First-principles data

HfZrC<sub>2</sub> in R-3m, rhombohedral, Mo substitutional on Zr (MoZr), +1% equibiaxial strain in (0001) ∥ cubic {111}, replacing 1 in every 8
functional: LDA
near-Fermi-level density of states (DOS, window half-width ≈ 0.4 eV): 0.215 states/eV per atom

Ni2GeSi in P21/m, (010) surface, 10.1 Å film
functional: PW91
near-Fermi-level density of states (DOS, window half-width ≈ 0.2 eV): 0.366 states/eV per atom

vanadium dioxide (VO<sub>2</sub>) in Pnma, orthorhombic
functional: MACE-MPA-0 (machine-learned potential)
remark: doubtful: it relaxed to a cell whose proportions differ from the given one's by over 8%
atomic volume: 16.6 Å³ per atom
experiment: VO2 (P21/c): volume 9.84 Å³/atom (diffraction)

InGa<sub>3</sub>Al<sub>2</sub>N<sub>6</sub> in Pm, monoclinic
functional: r²SCANh
calculated widest DOS gap near the Fermi level E<sub>F</sub>: 2.606 eV
calculated occupied-unoccupied gap: 2.606 eV